Compound	Symmetry	Case	observed	Method	Remark	Result
Zn5STe4	#8	phosphorus atom occupying a tellurium lattice site (site 2 of 2), 1 in 12	-	HSE06	-	calculated largest energy gap near the Fermi level 1.711 eV; calculated energy separation between the highest filled and lowest empty states 0.000 eV
Cd2Zn3SSe4	#5	neutral antisite selenium on the sulfur sublattice, 40-atom cell, from the pure elements	-	r2SCAN	-	E_form 0.2 eV
Sr2MnO3Cl (100)	#129	3.9 Å film	-	PBEsol	doubtful: the result may have an error that comes from the set-up or the analysis	maximum spin magnetic moment on a single atom 3.135 μ_B
SrGaBi (110)	#62	8.4 Å film	-	HSE06	-	E_vac − E_F 3.4 eV
TiV2Co9	#123	neutral cobalt monovacancy (site 1 of 4), 48-atom cell, from the pure elements	-	PBEsol	-	E_form 2.2 eV
ZrCoSi (100)	#129	9.3 Å film	-	LDA	-	E_vac − E_F 4.1 eV
Pd3In2Sb (100)	#63	12.2 Å film	-	PBEsol	-	density of states within about 0.2 eV of the Fermi energy 0.502 states/eV per atom
Li2MgIn	#225	-	-	r2SCAN	-	cell length a 6.674 angstrom
Ti2Mo2SeTe7	#156	phosphorus atom occupying a tellurium lattice site (site 2 of 7), 1 in 21	-	optB88-vdW	-	density of states within about 0.4 eV of the Fermi energy 0.386 states/eV per atom
Hf5GaSb3	P63/mcm	Ge substituting for Ga, 1 in 4	-	LDA	-	density of states within about 0.4 eV of the Fermi energy 0.431 states/eV per atom
Hf3Ni2Ge3	#63	zirconium atom occupying a hafnium lattice site (9-fold site), 16.7% Zr	-	TM	-	density of states within about 0.4 eV of the Fermi energy 0.544 states/eV per atom
hexagonal La2O3	P-3m1	-	band gap = 5.9 eV	PBEsol	-	calculated largest energy gap near the Fermi level 3.779 eV; calculated energy separation between the highest filled and lowest empty states 3.779 eV
Mn2V2O7	#2	-	Mn2V2O7 (alpha, triclinic, P-1): ordered moment = 5.19 μB (single crystal, for Mn, 4 K, single-crystal neutron diffraction refinement); Mn2V2O7 (beta, monoclinic thortveitite-like, C2/m): band gap = 1.75 eV (powder, UV-vis diffuse reflectance)	HSE06	-	calculated largest energy gap near the Fermi level 1.663 eV; calculated energy separation between the highest filled and lowest empty states 1.663 eV; maximum spin magnetic moment on a single atom 4.278 μ_B
Hf3Te2	#139	rhenium atom occupying a hafnium lattice site (10-fold site), 1 in 15	-	HSE06	-	density of states within about 0.4 eV of the Fermi energy 0.315 states/eV per atom
Ag3AsSe4	#215	-	-	HSE06	-	density of states within about 0.4 eV of the Fermi energy 0.270 states/eV per atom
MgYNi2Ga2 (11-20)	#164	8.3 Å film	-	MS-B86bl	-	density of states within about 0.2 eV of the Fermi energy 0.610 states/eV per atom
Hg2Zn3Se3STe	Pm	-	-	Stillinger-Weber (force field)	-	mean atomic volume 25 Å³ per atom
Ti3Co2Ga3	#189	-	-	r2SCAN	-	heat of formation -0.5 eV/atom
Pd8AgZn2	C2/m	(100) surface, 13.1 Å film	-	optPBE-vdW	-	density of states within about 0.2 eV of the Fermi energy 0.830 states/eV per atom
RbNaSe (100)	#129	12.0 Å film	-	HSE06	-	mean nearest-neighbor separation 3.030 angstrom; separation of the film's two opposite outermost atomic planes 9.897 angstrom; min. internuclear distance 2.748 angstrom
Ti3Sn	#221	cadmium atom occupying a tin lattice site, 1 in 8	-	PET-MAD-S 1.6 (machine-learned potential)	-	substitutional energy 1.5 eV
Mg2NiSi (11-20)	#194	4.1 Å film	-	HSE06	doubtful	E_vac − E_F 3.8 eV
Al6C3N2	#166	bromine atom occupying a carbon lattice site (4-fold site), 1 in 9	-	TM	-	substitutional energy 2.5 eV
Mg2SeTe (110)	#123	17.1 Å film	-	HSE06	-	ionization potential (IP) 5.6 eV